Simulation summary

Q: What does PBEsol+D3(BJ) give for Ga2 Ge1 Se1 in I-42d, #122?
A: The electron effective mass is 0.03 m0.

Q: What does r2SCAN give for CaYS2 in R-3m?
A: The a is 3.935 angstrom, the unit-cell edge length c is 19.56 angstrom, the ρ_calc is 3.666 g/cm3 and the mean nearest-neighbor separation is 2.788 angstrom.

Task: estimate the evGW@r2SCAN result for Cl4 O2 Rb2 Ru1 in I4/mmm, #139.
Answer: calculated energy band gap 5.18 eV

Task: estimate the LDA result for Ga1 In3 S1 Se3 in Cm, #8 (+1.5% uniaxial strain along [001], other dimensions held).
Answer: ΔE vs. the undeformed cell 1.477 meV/atom and axial stress under uniaxial loading (tensile positive) 1.180 GPa

Q: What does PBEsol give for strontium peroxide in Immm, #71 (remark: without LO-TO splitting)?
A: The maximum zone-center phonon frequency (no LO-TO splitting) is 893 1/cm.
Measurements on SrO2 (I4/mmm) find a highest zone-centre phonon of 865 cm⁻¹ (powder, Raman).

Task: estimate the HSE06 result for the Nb-Ru-Ir compound NbRuIr₂ in P4/mmm, #123.
Answer: calculated energy band gap 0.00 eV

Q: What does AM05+U give for the Sc-Au compound ScAu₅ in F-43m, #216 (on the lattice of YAu5)?
A: The average DOS within approximately ±0.2 eV of the Fermi level is 0.588 states/eV per atom.

Task: estimate the r2SCAN result for cubic perovskite lithium tantalate.
Answer: mean clamped-ion dielectric constant 4.685, static refractive index n(0) averaged over directions 2.164 and optical birefringence (extraordinary minus ordinary) 0.000
Measurements on LiTaO3 (R3c) find an electronic permittivity of 4.75 (single crystal, at 500 nm, along c, square of index near 500 nm, not long-wavelength limit), a refractive index of 2.176 (single crystal, n0) and a size of the birefringence of 0.006 (single crystal, at 589 nm).

Q: What does MACE-MPA-0 (machine-learned potential) give for Cd2 Pb2 S3 Te1 in Pm, #6?
A: The volume is 32.2 A^3/atom.

Q: What does HSE06 give for CsNaK₂I₄ (cesium sodium potassium iodide) in P2/m, #10 (remark: without LO-TO splitting)?
A: The maximum zone-center phonon frequency (no LO-TO splitting) is 122 1/cm.

Q: What does MGGAC give for AgY4Ga3 in P4/mmm?
A: The average DOS within approximately ±0.2 eV of the Fermi level is 0.479 states/eV per atom.

Q: What does PBEsol give for ordered Sn₂.₅Si₀.₅Pb₂ in R3m, #160?
A: The volume is 35.6 A^3/atom.

Task: estimate the HSE06 result for the Mg-Ni-Cu-Zn compound MgNiCuZn in F-43m, #216 (at 7.5 GPa).
Answer: calculated energy band gap 0.00 eV

Task: estimate the r2SCAN+D3(BJ) result for calcium hexafluorotitanate in Fm-3m, #225.
Answer: volume 17.4 A^3/atom
In experiments on CaTiF6 (R-3m), the volume is 16.99 Å³/atom (diffraction).

Task: estimate the r2SCAN result for ordered GaAs₀.₈Sb₀.₂ in I-4, #82.
Answer: volume 23.9 A^3/atom

Task: estimate the TM result for TlCoCl3 in P63/mmc.
Answer: average DOS within approximately ±0.2 eV of the Fermi level 0.341 states/eV per atom, spin polarisation of the electronic states near the Fermi level -13.64 % and max. atomic spin moment m_s 2.479 μB